DFT results

luzonite-type Ga$_3$AlAs$_4$ by r2SCAN => volume 22.8 Å³ per atom
La$_4$AsPSe$_2$ in C2, monoclinic by r2SCAN => volume 28.7 Å³ per atom
Na$_3$Ba$_3$Sb$_2$Bi in P$\bar{6}$2m, hexagonal by HSE06 => volume 35.9 Å³ per atom
Sn$_2$VTaSe$_8$ in P$\bar{1}$, triclinic by HSE06+D3(BJ) => volume 22.9 Å³ per atom
niobium pentoxide (Nb$_2$O$_5$) in C2/m, monoclinic by r2SCAN => volume 17.2 Å³ per atom; vs experiment: Nb2O5 (C2/c): volume 11.91 Å³/atom (diffraction)
Co$_4$WTi$_5$ in P4/mmm, tetragonal by r2SCAN+rVV10 => volume 13.4 Å³ per atom
ε-tetramanganese nitride by PET-OMat-S (machine-learned potential) => volume 10.5 Å³ per atom; vs experiment: volume 11.57 Å³/atom (diffraction)
TeSe$_5$ in C2, monoclinic by PBEsol => volume 25.2 Å³ per atom
iron(III) tantalate (FeTaO$_4$) in C2/m, monoclinic by MACE-MPA-0 (machine-learned potential) => volume 13.3 Å³ per atom
Ti$_5$Sb in Cmmm, orthorhombic by r2SCAN => volume 17.7 Å³ per atom
SrTiO3 in P21/m by r2SCAN => volume 16.4 Å³ per atom; vs experiment: SrTiO3 (Pm-3m): volume 11.91 Å³/atom (diffraction)
Sn$_3$Rh$_2$RuMg$_3$ in P$\bar{6}$2m, hexagonal by PET-OMat-S (machine-learned potential) => volume 18.3 Å³ per atom